Simulation summary

Calculations on Cu substituting for Mg in MgAl2S2Se2 (R-3m) (under -2.4% of biaxial strain in the (0001) plane (on the ordered crystal's own axes), 1 in 4) with SevenNet-0 (machine-learned potential) (remark: doubtful: it includes the strain energy of another functional's geometry) yield a ΔE$_{sub}$ of 3.22 eV.
With PBE, we obtain for a (11$\bar{2}$0) slab of gallium aluminum phosphide (Ga$_{2}$AlP$_{3}$) (P3m1, #156) (thickness t = 7.8 Å) an IP of 5.51 eV.
Calculations on the C54 TiGe$_{2}$(0 1 0) surface (Fddd, #70) (thickness t = 4.3 Å) with LDA yield a calculated E$_{gap}$ of 0.00 eV. In experiments on bulk TiGe2 (Fddd), the band gap is 0 eV (metallic, no gap).
With PBEsol, we obtain for the (001) surface of SnSi2O6 (C2/c) (10.2 Å film) an IP of 7.31 eV.
With r2SCAN+rVV10, we obtain for a (1 1 0) slab of gadolinium carbide (GdC$_{2}$) (I4/mmm, #139) (thickness t = 10.4 Å) (remark: not the ground state) a density of states N(E) averaged over approximately E$_{F}$ ± 0.2 eV of 0.296 states/eV per atom, a spin polarization P close to the Fermi level of -10.56 % and a largest on-site spin moment of 6.772 μ_B.
With SevenNet-0 (machine-learned potential), we obtain for the rhombohedral Bi(11$\bar{2}$0) surface (R$\bar{3}$m, #166) (thickness t = 6.9 Å) a surface energy γ of 0.28 J/m^2. Experiment gives Bi (phase not stated) a mean surface energy of 0.55 J/m² (523 K, approximate value).
Calculations on calcium zirconium antimonide (CaZrSb$_{2}$) (R$\bar{3}$m, #166) with PBE+rVV10L yield a density of states N(E) averaged over approximately E$_{F}$ ± 0.2 eV of 0.253 states/eV per atom and a mean Fermi speed of 5.898 10⁵ m/s.
Calculations on a neutral $\mathrm{Ti_{Hf}}$ center in hafnium titanium nitride (HfTi$_{2}$N$_{3}$) (I4/mmm, #139) (30-atom host supercell) with optB88-vdW yield a density of states N(E) averaged over approximately E$_{F}$ ± 0.4 eV of 0.408 states/eV per atom.
With PBEsol, we obtain for the hcp Zr(0001) surface (thickness t = 10.2 Å) a surface energy γ of 1.78 J/m^2. Experiment gives Zr (α (hcp), P63/mmc) a mean surface energy of 1.9 J/m².
With SevenNet-0 (machine-learned potential), we obtain for a (1 0 0) slab of potassium manganese phosphide (KMnP) (P4/nmm, #129) (thickness t = 7.6 Å) (remark: not the ground state) a surface energy γ of 0.58 J/m^2.
With rev-vdW-DF2, we obtain for a nanosheet of ordered MoS$_{1.5}$Te$_{0.5}$ (Cm, #8) (1L) a directionally averaged hole effective mass (harmonic mean) of 2.947 m₀.
Calculations on a (11$\bar{2}$0) slab of AuAg intermetallic (R$\bar{3}$m, #166) (thickness t = 5.7 Å) with PBEsol yield an average nearest-neighbor distance of 2.750 Å, a film thickness (nucleus to nucleus) of 4.219 Å and a minimum distance between any two atoms of 2.731 Å.
With PBEsol, we obtain for a $\mathrm{Se_{Sb}}$ center in InAlNSb (R3m, #160) (substituted fraction x = 1/7) a density of states N(E) averaged over approximately E$_{F}$ ± 0.4 eV of 0.235 states/eV per atom.
Calculations on the CuPt-ordered GaAs$_{0.5}$Sb$_{0.5}$(11$\bar{2}$0) surface (thickness t = 6.3 Å) with PBE yield an IP of 4.69 eV.
Calculations on the (001) surface of W2MoSi6 (C222) (19.9 Å film) with vdW-DF yield a vacuum work function of 4.23 eV.
With LDA, we obtain for a (1 0 0) slab of titanium molybdenum nitride (TiMoN) (I$\bar{4}$m2, #119) (thickness t = 4.2 Å) (remark: doubtful: it includes the strain energy of another functional's geometry) a surface energy γ of 2.29 J/m^2.
With PBE, we obtain for the (110) surface of LiCoO2 (P4/mmm) (8.3 Å film) a total magnetic moment per atom of 0.59 μB per atom.
Calculations on Sr2NiWO6 (I4/m) with HSE06 (remark: not the ground state) yield a largest on-site spin moment of 1.737 μ_B. Experimentally, it has an ordered moment of 1.9 μB (tetragonal B-site ordered double perovskite, for Ni, 1.5 K, neutron powder diffraction).
Calculations on a (001) film of GeO2 (about 11 Å thick, with S for the outermost O) with PBE0@PBE yield a calculated E$_{gap}$ of 3.54 eV.
Calculations on the (100) surface of orthorhombic MgSiN2 (Pna21) (13.2 Å film) with r2SCAN yield an electron affinity of 2.28 eV.
Calculations on the hcp Ru(10$\bar{1}$0) surface (thickness t = 4.7 Å) with PBE yield a surface energy γ of 2.81 J/m^2.
Calculations on yttrium oxide (Y$_{2}$O$_{3}$) (R$\bar{3}$c, #167) with PBEsol yield a formation energy per atom of -3.65 eV/atom. Experimentally, Y2O3 (Ia-3) has a formation enthalpy of -440 kcal/mol (298 K).
With PBE, we obtain for a nanosheet of PtSSe (remark: doubtful) an IP of 6.13 eV.
With r2SCAN+rVV10, we obtain for a (1 0 0) slab of titanium nickel germanide (TiNiGe$_{2}$) (Pmn2$_{1}$, #31) (thickness t = 7.7 Å) a density of states N(E) averaged over approximately E$_{F}$ ± 0.2 eV of 0.564 states/eV per atom.